Within DFT-PBEsol, KNi2Se2 (I4/mmm) is found to have a lattice constant a of 3.879 Å, a lattice constant c of 12.79 Å, a density of 5.426 g/cm³, a mean distance to the nearest neighbour of 2.542 Å and a shortest distance between two atoms of 2.346 Å. Measurements on it find a = 3.893, c = 13.316 Å (ThCr2Si2-type tetragonal, 15 K, neutron powder diffraction). Within DFT-r2SCAN, O on the C site in ordered Ta0.5Nb0.5C (R-3m) (site fraction 1/14) is found to have a lattice constant a of 3.165 Å, a lattice constant c of 15.55 Å, a mean distance from the doped site to its 6 nearest neighbours of 2.375 Å and a change in volume per atom of 0.355 %. Bi on the Te site (site 2 of 3) in ordered MoSe1.25Te0.75 (P3m1) (site fraction 1/9) was studied in PBE+D3(BJ), where its lattice constant a equals 3.346 Å, its lattice constant c equals 26.36 Å, its mean distance from the doped site to its 3 nearest neighbours equals 2.888 Å and its change in volume per atom equals -0.006 %. Within DFT-PBEsol, alpha-tungsten carbide is found to have a lattice constant a of 2.898 Å and a lattice constant c of 2.828 Å. In the lab, it shows a = 2.905, c = 2.838 Å (powder, X-ray diffraction at 1 bar). Cl on the S site (5-fold site) in Sr2SnS4 (Ama2) (dopant: Cl, 6.25%) was studied in DFT-PBEsol, where its lattice constant a equals 9.922 Å, its lattice constant b equals 10.31 Å, its lattice constant c equals 7.300 Å, its mean distance from the doped site to its nearest neighbour equals 2.906 Å and its change in volume per atom equals 1.576 %. Within DFT-PBEsol, Sb on the Sn site (6-fold site) in Hf3Sn3N8 (R-3m) (site fraction 1/6) is found to have a lattice constant a of 6.371 Å, a lattice constant c of 15.74 Å, a mean distance from the doped site to its 6 nearest neighbours of 2.154 Å and a change in volume per atom of 0.321 %. Within DFT-r2SCAN, ordered In0.5Al0.5P (P-4m2) is found to have a lattice constant a of 4.016 Å and a lattice constant c of 11.38 Å. Within r2SCAN+rVV10, ordered WS0.5Se0.5Te (P3m1) is found to have a lattice constant a of 3.380 Å and a lattice constant c of 13.57 Å. Al3PAs2 (Imm2) was studied in DFT-r2SCAN, where its lattice constant a equals 3.969 Å, its lattice constant b equals 11.90 Å and its lattice constant c equals 5.607 Å. Within DFT-PBE, reidite (ZrSiO4) (I41/a) is found to have a lattice constant a of 4.772 Å and a lattice constant c of 10.62 Å. As measured, ZrSiO4 (I41/a) has a = 4.776, c = 10.62 Å (diffraction). HfTa2O6 (P-3m1) was studied in DFT-PBE, where its lattice constant a equals 3.621 Å, its lattice constant c equals 8.338 Å, its density equals 11.16 g/cm³, its mean distance to the nearest neighbour equals 2.148 Å and its shortest distance between two atoms equals 2.135 Å. Within rev-vdW-DF2, Lu on the Zr site in ordered Ti0.5Zr0.5S1.5Se0.5 (P3m1) (site fraction 1/4) is found to have a lattice constant a of 3.575 Å, a lattice constant c of 11.59 Å, a mean distance from the doped site to its 6 nearest neighbours of 2.609 Å and a change in volume per atom of 0.185 %. Within DFT-PBEsol, PdSeS (P212121) is found to have a lattice constant a of 5.619 Å, a lattice constant b of 5.719 Å and a lattice constant c of 7.411 Å. InGaAl2N4 (Cm) was studied in DFT-PBEsol, where its lattice constant a equals 11.90 Å, its lattice constant b equals 3.223 Å and its lattice constant c equals 5.604 Å. iron (I4/mmm) was studied in DFT-PBE, where its lattice constant a equals 2.418 Å and its lattice constant c equals 3.684 Å. Within DFT-r2SCAN, P on the S site in KPt2S3 (R-3m) (site fraction 1/12) is found to have a lattice constant a of 7.135 Å, a lattice constant c of 19.14 Å, a mean distance from the doped site to its 3 nearest neighbours of 2.287 Å and a change in volume per atom of 0.561 %. GeSi9 (Cm) was studied in DFT-r2SCAN, where its lattice constant a equals 12.81 Å, its lattice constant b equals 3.865 Å, its lattice constant c equals 9.462 Å and its β of the conventional cell equals 119.5 °. Within DFT-PBEsol, B on the N site in strontium subnitride (R-3m) (dopant: B, 14.3%) is found to have a lattice constant a of 3.863 Å, a lattice constant c of 20.69 Å, a mean distance from the doped site to its 6 nearest neighbours of 2.761 Å and a change in volume per atom of 3.413 %. Within DFT-PBEsol, BaZnAsF (P4/nmm) is found to have a lattice constant a of 4.203 Å, a lattice constant c of 9.450 Å, a density of 5.901 g/cm³, a mean distance to the nearest neighbour of 2.594 Å and a shortest distance between two atoms of 2.572 Å. In the lab, it shows a = 4.235, c = 9.543 Å (powder XRD). Within DFT-PBEsol, a (110) slab of IrCoAl2 (~8 Å thick) is found to have a lattice constant a of 4.128 Å, a lattice constant b of 5.838 Å, a mean distance to the nearest neighbour of 2.479 Å and a height between the outermost atoms of 6.395 Å. ScAsSe2Te (R3m) was studied in PBE+D3(BJ), where its lattice constant a equals 3.873 Å and its lattice constant c equals 27.76 Å. FeNi2Ge (P4/mmm) was studied in DFT-PBEsol (remark: not the ground state), where its lattice constant a equals 3.531 Å and its lattice constant c equals 3.586 Å. Within DFT-r2SCAN, YLuTa2O8 (C2) is found to have a lattice constant a of 6.966 Å, a lattice constant b of 10.91 Å and a lattice constant c of 5.052 Å. Al on the Si site in disilicon dinitride oxide (Cmc21) (site fraction 1/12) was studied in DFT-r2SCAN, where its lattice constant a equals 8.963 Å, its lattice constant b equals 5.523 Å, its lattice constant c equals 4.893 Å, its mean distance from the doped site to its 4 nearest neighbours equals 1.812 Å and its change in volume per atom equals 1.992 %. Within DFT-PBE, ordered Ga0.75Al0.25P0.5As0.5 (R3m) is found to have a lattice constant a of 3.975 Å and a lattice constant c of 38.97 Å. Within PBE+D3(BJ), HfSn2S5Se (P3m1) is found to have a lattice constant a of 3.673 Å and a lattice constant c of 17.56 Å. Cr on the Ni site in nickel cobalt sulfide (I41/amd) (site fraction 1/4) was studied in DFT-PBEsol, where its lattice constant a equals 6.526 Å, its lattice constant c equals 9.260 Å, its mean distance from the doped site to its 4 nearest neighbours equals 2.175 Å and its change in volume per atom equals 1.421 %. Na6GeSe (P-6m2) was studied in DFT-PBEsol, where its lattice constant a equals 5.153 Å and its lattice constant c equals 9.181 Å. Within DFT-PBEsol, Sn on the Al site in wurtzite aluminium phosphide (dopant: Sn, 5.56%) is found to have a lattice constant a of 3.891 Å, a lattice constant c of 6.342 Å, a mean distance from the doped site to its 4 nearest neighbours of 2.546 Å and a change in volume per atom of 1.247 %. As on the S site (site 1 of 2) in 4H-zinc sulphide (site fraction 1/16) was studied in DFT-PBEsol, where its lattice constant a equals 3.780 Å, its lattice constant c equals 12.50 Å, its mean distance from the doped site to its 4 nearest neighbours equals 2.388 Å and its change in volume per atom equals 1.039 %. A (001) slab of palladium (~10 Å thick) was studied in DFT-PBE, where its lattice constant a equals 2.790 Å, its mean distance to the nearest neighbour equals 2.767 Å and its height between the outermost atoms equals 7.788 Å. Within DFT-PBE, ordered Ga0.25In0.75P0.25As0.75 (Amm2) is found to have a lattice constant a of 4.255 Å, a lattice constant b of 8.524 Å and a lattice constant c of 12.06 Å.